compound  symmetry  system  theory  remark  result  experiment
Cr2C  P-31m  -  MACE-MPA-0 (machine-learned potential)  -  cell volume per atom 9.7 Å^3/atom  -
orthorhombic VIrSi₂  Pmc2₁  -2% biaxial strain parallel to (001)  DFT-PBEsol  -  cell volume per atom 13.1 Å^3/atom  -
tetragonal CdZnTiSe₄  I4̄  +3% biaxial strain parallel to (001)  PET-OMAD-S (machine-learned potential)  -  energy difference ΔE with respect to the unstrained lattice 6.930 meV atom⁻¹; average in-plane normal stress (+ tensile, − compressive) 1.396 GPa  -
L12 Ni₃Fe  -  -  DFT-r2SCAN  -  density of states within about 0.2 eV of the Fermi energy 0.600 states/eV per atom; mean carrier speed at the Fermi energy 3.811 10⁵ m/s; spin polarization near the Fermi level -58.01 %; maximum site-projected spin moment 3.192 μ_B  ordered moment 2.97 μB (for Fe, neutron diffraction)
manganous chloride  -  ultrathin sheet  HSE03  not the ground state  E_vac − E_CBM 3.28 eV  -
monoclinic ordered Zr₀.₂₅Hf₀.₇₅O₂  C2/m  -  MACE-MPA-0 (machine-learned potential)  -  heat of formation -3.67 eV atom⁻¹  -
monoclinic Al₂SiO₅  C2/c  -  HSE06+D4  -  calculated lowest direct bandgap 7.810 eV  Al2SiO5 (Pnma): band gap 9.1 eV (single crystal, XPS valence edge plus core-level electron energy loss onset)
monoclinic TiSnNbS₆  Cm  in the TiSnNbSe₆ lattice  DFT-r2SCAN  doubtful  density of states within about 0.2 eV of the Fermi energy 0.344 states/eV per atom  -